Calculated properties

HSE06 gives the Ti-Fe-Al compound Ti2Fe3Al (space group P4/mmm) (+1% axial strain in the [001] direction) a D(E) averaged from about 0.2 eV below to about 0.2 eV above E_F of 0.349 states/eV per atom.

MS0 predicts that Ti2ZnN MAX phase has a D(E) averaged from about 0.2 eV below to about 0.2 eV above E_F of 0.494 states/eV per atom.

GLLB-SC predicts that Sb2Si3S9 (space group P63/m) has a harmonic average of the effective mass of holes over crystal directions of 3.077 m₀.

r2SCAN gives Cd5HgSSe5 (space group R3) a CBM effective mass of 0.08 m₀.

PBEsol gives the Ti-Ru-Al compound TiRu2Al5 (space group Cm) a ΔH_f of -0.32 eV atom⁻¹.

TPSS predicts that the Ta-Ag compound Ta5Ag3 (space group C2/m) ((010) in-plane biaxial strain of -0.8%) has a D(E) averaged from about 0.2 eV below to about 0.2 eV above E_F of 0.855 states/eV per atom.

HSE06 predicts that Sc2GeTe4 (space group Fd-3m) has a ΔH_f of -0.99 eV atom⁻¹.

r2SCAN predicts that the Sc-V-Al compound ScV2Al4 (space group I4/mmm) (pressure: 8 GPa) has a cell volume per atom of 15.0 Å³/atom.

mBEEF gives Mg3HgSe4 (magnesium mercury selenide) (space group Pmm2) a ΔH_f of -1.11 eV atom⁻¹.

r2SCAN gives Ta4Ir5P5 (tantalum iridium phosphide) (space group I-4) (pressure: 6 GPa) (remark: doubtful: two programs disagree under PBEsol) a harmonic average of the effective mass of holes over crystal directions of 2.203 m₀.

PET-OMat-S (machine-learned potential) gives CoPt4Zn (space group P4/mmm) a C44 of 84.61 GPa, a Poisson's ratio from the Hill-averaged bulk and shear moduli of 0.333, a v_L (polycrystal) of 4.189 km s⁻¹, a polycrystalline transverse sound velocity of 2.098 km s⁻¹ and a Debye temperature derived from elastic moduli of 287.0 K.

CHGNet 0.3.0 (machine-learned potential) gives E-phase TiNiSi (+1% axial strain in the [100] direction) a cell volume per atom of 13.3 Å³/atom. When unstrained TiNiSi (Pnma) is measured, the volume is 13.19 Å³/atom (diffraction).

r2SCAN predicts that Cu2SiS4 (space group I-42m) has a D(E) averaged from about 0.2 eV below to about 0.2 eV above E_F of 0.851 states/eV per atom.

PBEsol gives BaTa2S6 (barium tantalum sulfide) (space group C2/m) ((100) in-plane biaxial strain of +2%) a cell volume per atom of 27.0 Å³/atom.

r2SCAN gives TaNb2Mo4 (space group R3m) a D(E) averaged from about 0.2 eV below to about 0.2 eV above E_F of 0.928 states/eV per atom.

SCAN gives Pb2BiTaO6 (lead bismuth tantalum oxide) (space group C2/m) a CBM effective mass of 0.45 m₀.

WC predicts that ScBN2 (space group R3m) has a calculated direct band gap of 2.599 eV.

PBEsol predicts that the Pt-Au-Sn compound Pt9AuSn2 (space group P4/mmm) (remark: without LO-TO splitting) has a highest Γ-point phonon frequency of 183 cm-1.

PBEsol predicts that RaSrCaFeSe6 (space group F-43m) has a cell volume per atom of 26.0 Å³/atom.

r2SCAN predicts that Na2SiMoN4 (space group I-4) has a CBM effective mass of 1.55 m₀.

PBEsol predicts that TiIr3Ga2 (space group P4/mmm) (at 5 GPa) has a bulk modulus B_0 of 271 GPa.

HSE06+D3 gives As4Te3S3 (space group Cm) (+2.4% biaxial strain in the (001) plane, other dimensions held) a calculated direct band gap of 1.304 eV, a harmonic average of the effective mass of holes over crystal directions of 0.868 m₀, a strain energy E_s of 6.116 meV per atom and a mean in-plane stress (negative in compression) of 1.498 GPa.

LDA gives MnPt7Si2 (space group I4/mmm) a calculated bandgap of 0.00 eV.

r2SCAN gives MnTiCl6 (manganese titanium chloride) (space group R-3) (+2.25% shear deformation between [11-20] and [0001]) a largest single-site spin moment (m_max) of 4.475 μ_B, a strain energy E_s of 0.944 meV per atom and a shearing stress of 0.594 GPa.

RPA@r2SCAN predicts that InBAl2N4 (space group P3m1) (remark: doubtful: it includes the strain energy of another functional's geometry) has a ΔH_f of -0.71 eV atom⁻¹.

MGGAC gives CdRh2Se4 (cadmium rhodium selenide) (space group C2/m) a calculated direct band gap of 0.686 eV.

PBEsol predicts that the Ir-Ag-Au compound Ir8AgAu (space group P2/m) has a cell volume per atom of 14.5 Å³/atom.

r2SCAN predicts that Mg2Pt4B (magnesium platinum boride) (space group Cmmm) (pressure: 12 GPa) has a lattice parameter a of 4.099 Å, a unit-cell edge length b of 11.65 Å, a c of 4.118 Å, a density of 14.18 g cm⁻³, a mean distance to the closest neighbouring atom of 2.260 Å and a shortest B–neighbor distance in the first coordination shell of 2.049 Å.

GW (G0W0@HSE06) gives C6H14N4O4S2 (space group P-1) (pressure: 0.5 GPa) a calculated bandgap of 6.01 eV.

AM05 predicts that ScSbS (space group P4/nmm) (+1.5% uniaxial strain along [001]) has a D(E) averaged from about 0.2 eV below to about 0.2 eV above E_F of 0.119 states/eV per atom.

HSE06 predicts that the Co-Ag-Sn compound Co2AgSn4 (space group R-3m) (remark: without LO-TO splitting) has a highest Γ-point phonon frequency of 219 cm-1.

SevenNet-0 (machine-learned potential) predicts that La4ZnPdN4 (lanthanum zinc palladium nitride) (space group Cmmm) has a ΔH_f of -1.07 eV atom⁻¹.